We ran DFT (PBEsol) on Sr2F2ClBr (space group P4mm) and found that its calculated smallest direct gap is 5.355 eV.
When CaMg3As2N6 (space group P1) is calculated with hybrid DFT (HSE06), the calculated smallest direct gap is 4.066 eV.
When In2Al2P3As (space group P-4m2) (+1.5% uniaxial strain along [110]) is calculated with DFT (PBEsol), the calculated smallest direct gap is 1.044 eV.
We ran DD-PBE0 on zincblende gallium mononitride (+3% axial strain in the [111] direction) and found that its calculated smallest direct gap is 2.721 eV. In the lab, unstrained GaN (zincblende, F-43m) shows a band gap of 3.3 eV (0 K, direct).
We ran hybrid DFT (HSE06) on elpasolite Br6Cs2InNa and found that its calculated smallest direct gap is 3.112 eV.
When chalcopyrite ZnSiP2 (space group I-42d) (+1% biaxial strain in the (001) plane) is calculated with hybrid DFT (HSE06), the calculated smallest direct gap is 1.894 eV. In experiments on unstrained ZnSiP2 (I-42d), the smallest direct gap is 3.03 eV (80 K, thermoreflection).
We ran HISS+SOC on Lu2O2Te (space group P-3m1, no. 164) and found that its calculated smallest direct gap is 1.103 eV.
We ran ωB97X on As2STe2 (space group R-3m, no. 166) (4 GPa) and found that its calculated smallest direct gap is 4.861 eV.
We ran MN12-SX on Li6S2Se (space group I4/mmm, no. 139) (under biaxial strain of +0.75% in the (001) plane) and found that its calculated smallest direct gap is 4.209 eV.
We ran revPBE0 on InN3Sc2 (space group I4/mmm, no. 139) (10 GPa) and found that its calculated smallest direct gap is 2.352 eV.
When Cl4Cs2I2Te (space group I4/mmm, no. 139) (4.5 GPa) is calculated with hybrid DFT (HSE06), the calculated smallest direct gap is 2.240 eV.
When Ag2HfO6W (space group R-3, no. 148) is calculated with DFT (LDA), the calculated smallest direct gap is 1.458 eV.
When Al2BP2As (space group I-4m2) (-1% uniaxial strain along [100]) is calculated with hybrid DFT (HSE06), the calculated smallest direct gap is 1.554 eV.
When SrGeNb2O8 (space group C2/m) (-2% biaxial strain in the (001) plane) is calculated with hybrid DFT (HSE06), the calculated smallest direct gap is 5.943 eV, the energy relative to the unstrained cell is 4.936 meV/atom and the mean in-plane stress, positive in tension is -2.574 GPa.
We ran r²SCAN+rVV10 on zincblende gallium(III) antimonide (+2.4% biaxial strain in (111), no Poisson relaxation) (remark: doubtful: the gap is so narrow that the bands may be crossed or inverted) and found that its calculated smallest direct gap is 0.135 eV. In the lab, unstrained GaSb (zincblende, F-43m) shows a band gap of 0.67 eV (300 K).
When Sr6ZrO8 (space group Fm-3m) is calculated with DFT (PBEsol), the calculated smallest direct gap is 3.789 eV.
When yttrium(III) nitride (space group P63/mmc, no. 194) (+4.5% [1-100]/[11-20] shear strain) is calculated with DD-r²SCANH, the calculated smallest direct gap is 2.230 eV. In experiments on unstrained YN (Fm-3m), the smallest direct gap is 1.45 eV (powder, optical absorption edge).
When La4O12Ti3 (space group R-3, no. 148) (under biaxial strain of +2.25% in the (0001) plane) is calculated with DFT (r2SCAN), the calculated smallest direct gap is 3.216 eV. When unstrained La4O12Ti3 (R-3) is measured, the band gap is 3.95 eV (powder, diffuse reflectance onset).
We ran LC-ωPBE on ordered Zn0.5Cd0.5HOF (space group Pm, no. 6) and found that its calculated smallest direct gap is 9.813 eV.
We ran DD-RSH-CAM on ordered Cs0.5K0.5NaSe (space group P4mm, no. 99) and found that its calculated smallest direct gap is 3.734 eV.
When KP2Ta (space group I-42d, no. 122) is calculated with evGW0@r²SCAN, the calculated smallest direct gap is 1.621 eV.
When LuNaO2 (space group P63/mmc, no. 194) (4 GPa) is calculated with hybrid DFT (HSE06), the calculated smallest direct gap is 5.570 eV.
When Zn2SnSiP4 (space group I-4) is calculated with DFT (PBEsol), the calculated smallest direct gap is 1.369 eV.
When InGa2BAs4 (space group Pmm2) is calculated with evGW0@r²SCAN, the calculated smallest direct gap is 0.830 eV.